DFT results

Cd3S2Se (space group P3m1, No. 156) by Stillinger-Weber (force field) -> atomic volume 25.8 Å³/atom
greenockite (cadmium(II) sulfide) by PBE+D3(BJ) -> atomic volume 25.2 Å³/atom [experiment: volume = 25.12 Å³/atom (diffraction)]
LiCa2Ga (space group Fm-3m, No. 225) by MACE-MPA-0 (machine-learned potential) -> atomic volume 26.2 Å³/atom
TaVO4 (space group Cmmm, No. 65), spin-restricted by PBE -> atomic volume 11.1 Å³/atom
lithium fluoride by r2SCAN -> atomic volume 7.9 Å³/atom [experiment: volume = 8.17 Å³/atom (diffraction)]
TiGeSi2O8 (space group Immm), +1% biaxial strain in the (100) plane by PBEsol -> atomic volume 9.0 Å³/atom
ordered In0.5Ga1.5O3 (space group R3, No. 146), (0001) biaxial strain, ε = +1% by LDA -> atomic volume 10.3 Å³/atom
ordered W0.6Mo0.4 (space group C2/m, No. 12), (001) biaxial strain, ε = +0.8% by EAM (force field) -> atomic volume 16.0 Å³/atom
hafnium(IV) carbide (space group P63/mmc, No. 194) by PBEsol -> atomic volume 14.6 Å³/atom
TiNbS3Te (space group P3m1, No. 156) by PBE+D3(BJ) -> atomic volume 20.0 Å³/atom
ordered LuGa0.5Al0.5O3 (space group C2/m, No. 12) by PBE -> atomic volume 11.4 Å³/atom
GeSi2O6 (space group C2, No. 5) by rigid-ion Morse (force field) -> atomic volume 13.7 Å³/atom
Co3NiSi4 (space group P21, No. 4) by GFN1-xTB (tight binding) -> atomic volume 11.7 Å³/atom
FeCoNi (space group P3m1, No. 156) by PET-OMat-S (machine-learned potential) -> atomic volume 11.1 Å³/atom
caesium auride (space group Pm-3m, No. 221), [111] axis strained uniaxially by -0.75% by optB88-vdW -> atomic volume 37.4 Å³/atom [experiment: unstrained CsAu (Pm-3m): volume = 38.60 Å³/atom (293 K, diffraction)]
4H-gold by r2SCAN -> atomic volume 17.6 Å³/atom [experiment: Au (Fm-3m): volume = 16.88 Å³/atom (293 K, diffraction)]